- yttrium indium aluminum nitride Y2In3AlN6 (Cm, no. 8): HSE03 calculated direct gap E_g,dir 1.385 eV
- zirconium platinum sulfide ZrPtS4, 2D sheet, uniaxial strain of +1% in the sheet plane, transverse to the shortest primitive vector: HSE06@PBE calculated direct gap E_g,dir 2.005 eV
- magnesium zinc sulfide MgZn3S4 (P3m1, no. 156), -3.6% strain applied along the [0001] axis: r2SCAN+D3(BJ) calculated direct gap E_g,dir 2.968 eV; vs experiment: Zn0.75Mg0.25S (alloy, P63mc): band gap 3.95 eV (film, 300 K, optical transmission)
- Mg4S3Te (Pm, no. 6), +2.25% strain applied along the [010] axis: PBE0@PBE calculated direct gap E_g,dir 3.820 eV
- Ga8SeS7 (P3m1, no. 156), under 0.5 GPa: PBE0@PBE calculated direct gap E_g,dir 2.960 eV
- BiInSb2Te6 (Cm, no. 8), +1% strain applied along the [010] axis: PBE+D3(BJ) (remark: doubtful: the gap is so narrow that the bands may be crossed or inverted) calculated direct gap E_g,dir 0.452 eV
- high-temperature tetragonal NbPO5, shear strain of +6.75% between the [001] and [100] directions: HSE06@PBE calculated direct gap E_g,dir 5.635 eV
- Ba3MgP2O (P4/mmm, no. 123): PBE0 calculated direct gap E_g,dir 1.966 eV
- 4H-SiC (P63mc), +1.6% biaxial strain in the (11-20) plane, other dimensions held: HSE calculated direct gap E_g,dir 4.289 eV; vs experiment: unstrained SiC (3C, F-43m): smallest direct gap 6.0 eV (298 K)
- Li2CdSiTe4 (I-4, no. 82): GGA-PBEsol calculated direct gap E_g,dir 1.678 eV
- CdZn5SeTe5 (P3m1, no. 156), +2.4% equibiaxial strain in (11-20): HSE06@PBE calculated direct gap E_g,dir 0.976 eV
- lead zirconium tin oxide Pb2ZrSnO6 (Pmm2, no. 25), +2.4% equibiaxial strain in (010): GLLB-SC calculated direct gap E_g,dir 3.953 eV